{"formula": "GdMoO4", "sg": "I4_1/amd", "xc": "DFT-PBEsol", "cell parameter a [Å]": 7.279, "c-axis length [Å]": 6.600, "calculated density [g/cm^3]": 6.025, "average distance from each atom to its closest neighbor [Å]": 1.901}
{"formula": "TaCo4Ti5", "sg": "P4/mmm", "xc": "DFT-r2SCAN", "cell parameter a [Å]": 2.985}
{"formula": "Pt2Ni2AgRu3", "sg": "I4mm", "xc": "DFT-r2SCAN", "cell parameter a [Å]": 3.841, "c-axis length [Å]": 14.78, "calculated density [g/cm^3]": 13.99, "average distance from each atom to its closest neighbor [Å]": 2.617}
{"formula": "Li3Sn", "sg": "Fm-3m", "xc": "DFT-PBEsol", "cell parameter a [Å]": 6.504, "calculated density [g/cm^3]": 3.368, "average distance from each atom to its closest neighbor [Å]": 2.816}
{"formula": "C18H4F4N4S4", "sg": "P-1", "case": "under 3 GPa", "xc": "HSE06+D3", "cell parameter a [Å]": 4.124, "b [Å]": 6.252, "c-axis length [Å]": 14.67, "calculated density [g/cm^3]": 2.186, "average distance from each atom to its closest neighbor [Å]": 1.315, "shortest center-to-vertex distance in the H coordination polyhedron [Å]": 1.076, "experiment": "C18H4F4N4S4 (P-1): a = 3.855, b = 6.64, c = 16.61 Å (single crystal, single-crystal X-ray diffraction, on the paper's own axes)"}
{"formula": "C10H10Cl2CdN6O2", "sg": "P-1", "case": "under 1 GPa", "xc": "r2SCAN+D3(BJ)", "cell parameter a [Å]": 3.645, "b [Å]": 6.306, "c-axis length [Å]": 14.09, "calculated density [g/cm^3]": 2.273, "average distance from each atom to its closest neighbor [Å]": 1.273, "shortest center-to-vertex distance in the Cd coordination polyhedron [Å]": 2.402}
{"formula": "C20H17ClN2O4", "sg": "P1", "case": "under 4 GPa", "xc": "HSE06+D3", "cell parameter a [Å]": 5.119, "b [Å]": 8.751, "c-axis length [Å]": 8.943, "calculated density [g/cm^3]": 1.755, "average distance from each atom to its closest neighbor [Å]": 1.156, "shortest center-to-vertex distance in the H coordination polyhedron [Å]": 1.027, "experiment": "C20H17ClN2O4 (P1): a = 5.711, b = 9.011, c = 9.451 Å (single crystal, 296 K, single-crystal X-ray diffraction, on the paper's own axes)"}
{"formula": "C7H6P2", "sg": "P2_1", "xc": "HSE06+D3", "cell parameter a [Å]": 8.172, "b [Å]": 5.949, "c-axis length [Å]": 8.559, "calculated density [g/cm^3]": 1.368, "average distance from each atom to its closest neighbor [Å]": 1.210, "conventional unit-cell parameter β [°]": 117.5}
{"formula": "Co2S", "sg": "Cmcm", "case": "at 4 GPa", "xc": "r2SCAN+D3(BJ)", "cell parameter a [Å]": 3.335, "b [Å]": 13.17, "c-axis length [Å]": 3.500, "calculated density [g/cm^3]": 6.481, "average distance from each atom to its closest neighbor [Å]": 2.137, "shortest center-to-vertex distance in the S coordination polyhedron [Å]": 2.131}
{"formula": "Sr2AlNbO6", "sg": "Fm-3m", "case": "+2.4% uniaxial strain along [111]", "xc": "DFT-HSE06", "cell parameter a [Å]": 7.807, "calculated density [g/cm^3]": 5.463, "average distance from each atom to its closest neighbor [Å]": 2.092, "shortest center-to-vertex distance in the Sr coordination polyhedron [Å]": 2.733, "longest center-to-vertex distance in the Sr coordination polyhedron [Å]": 2.801, "average lateral strain [%]": -0.501, "experiment": "unstrained Sr2AlNbO6 (Fm-3m): a = 7.779 Å (295 K, X-ray powder diffraction)"}
{"formula": "NbMo3Se6Te2", "sg": "P3m1", "xc": "r2SCAN+D3(BJ)", "cell parameter a [Å]": 3.398, "c-axis length [Å]": 26.40, "calculated density [g/cm^3]": 6.980, "average distance from each atom to its closest neighbor [Å]": 2.579}
{"formula": "Nb3W2Mo3", "sg": "Immm", "xc": "DFT-r2SCAN", "cell parameter a [Å]": 3.202, "b [Å]": 4.515, "c-axis length [Å]": 18.24, "calculated density [g/cm^3]": 11.77, "average distance from each atom to its closest neighbor [Å]": 2.735}
{"formula": "CaLa2CoBi", "sg": "Imma", "case": "biaxially strained by +1% in the (001) plane", "xc": "DFT-r2SCAN", "cell parameter a [Å]": 7.605, "b [Å]": 10.36, "c-axis length [Å]": 7.565, "calculated density [g/cm^3]": 6.529, "average distance from each atom to its closest neighbor [Å]": 2.839, "shortest center-to-vertex distance in the Bi coordination polyhedron [Å]": 3.728}
{"formula": "LaYScGaC", "sg": "Pmmm", "case": "biaxially strained by -1.6% in the (001) plane", "xc": "DFT-r2SCAN", "cell parameter a [Å]": 4.464, "b [Å]": 4.923, "c-axis length [Å]": 15.27, "calculated density [g/cm^3]": 5.264, "average distance from each atom to its closest neighbor [Å]": 2.557, "shortest center-to-vertex distance in the Sc coordination polyhedron [Å]": 2.232}
{"formula": "TiNbSn2As2", "sg": "P4mm", "case": "+3% biaxial strain in the (001) plane", "xc": "DFT-r2SCAN", "cell parameter a [Å]": 3.949, "c-axis length [Å]": 8.010, "calculated density [g/cm^3]": 7.021, "average distance from each atom to its closest neighbor [Å]": 2.708, "shortest center-to-vertex distance in the Nb coordination polyhedron [Å]": 2.700, "longest center-to-vertex distance in the Nb coordination polyhedron [Å]": 2.991}
{"formula": "Mn3N2", "sg": "I4/mmm", "xc": "DFT-PBEsol", "cell parameter a [Å]": 2.796, "c-axis length [Å]": 11.87, "calculated density [g/cm^3]": 6.903, "average distance from each atom to its closest neighbor [Å]": 1.897, "experiment": "a = 2.974, c = 12.126 Å (tetragonal)"}
{"formula": "Hf4CO", "sg": "I4_1md", "xc": "DFT-r2SCAN", "cell parameter a [Å]": 7.593, "c-axis length [Å]": 6.556, "calculated density [g/cm^3]": 13.04, "average distance from each atom to its closest neighbor [Å]": 2.235}
{"formula": "MoIr3", "sg": "P63/mmc", "xc": "DFT-r2SCAN", "cell parameter a [Å]": 5.512, "c-axis length [Å]": 4.395, "calculated density [g/cm^3]": 19.31, "average distance from each atom to its closest neighbor [Å]": 2.713, "shortest center-to-vertex distance in the Ir coordination polyhedron [Å]": 2.712, "longest center-to-vertex distance in the Ir coordination polyhedron [Å]": 2.760, "experiment": "a = 5.487, c = 4.385 Å (polycrystal, X-ray powder diffraction)"}
{"formula": "Pb2CdSnSe4", "sg": "R-3m", "xc": "DFT-r2SCAN", "cell parameter a [Å]": 4.253, "c-axis length [Å]": 41.69, "calculated density [g/cm^3]": 7.334, "average distance from each atom to its closest neighbor [Å]": 2.976}
{"formula": "NbMo8", "sg": "I4/mmm", "case": "biaxially strained by +0.5% in the (001) plane", "xc": "DFT-r2SCAN", "cell parameter a [Å]": 9.545, "c-axis length [Å]": 3.156, "calculated density [g/cm^3]": 9.938, "average distance from each atom to its closest neighbor [Å]": 2.722, "shortest center-to-vertex distance in the Mo coordination polyhedron [Å]": 2.696, "longest center-to-vertex distance in the Mo coordination polyhedron [Å]": 2.774}
{"formula": "RuI3", "sg": "R-3", "xc": "r2SCAN+rVV10", "cell parameter a [Å]": 6.845, "c-axis length [Å]": 18.87, "calculated density [g/cm^3]": 6.268, "average distance from each atom to its closest neighbor [Å]": 2.667, "experiment": "a = 6.791, c = 19.026 Å (single crystal, 300 K, single-crystal X-ray diffraction); RuI3 (hexagonal, P63/mcm): density = 6 g/cm³ (298 K)"}
{"formula": "Ca2ZnSb2", "sg": "C2/m", "case": "-1% biaxial strain in the (010) plane", "xc": "DFT-r2SCAN", "cell parameter a [Å]": 12.15, "b [Å]": 4.405, "c-axis length [Å]": 11.70, "calculated density [g/cm^3]": 4.782, "average distance from each atom to its closest neighbor [Å]": 2.861, "shortest center-to-vertex distance in the Zn coordination polyhedron [Å]": 2.681}
{"formula": "ScNbO4", "sg": "Cmmm", "case": "-0.8% [100] uniaxial strain", "xc": "DFT-PBEsol", "cell parameter a [Å]": 6.594, "b [Å]": 6.831, "c-axis length [Å]": 3.119, "calculated density [g/cm^3]": 4.772, "average distance from each atom to its closest neighbor [Å]": 1.986, "shortest center-to-vertex distance in the O coordination polyhedron [Å]": 1.940}
{"formula": "Zr3Co2Ga3", "sg": "P-62m", "xc": "DFT-r2SCAN", "cell parameter a [Å]": 6.824, "c-axis length [Å]": 3.299, "calculated density [g/cm^3]": 7.499, "average distance from each atom to its closest neighbor [Å]": 2.644, "shortest center-to-vertex distance in the Co coordination polyhedron [Å]": 2.626, "longest center-to-vertex distance in the Co coordination polyhedron [Å]": 2.673}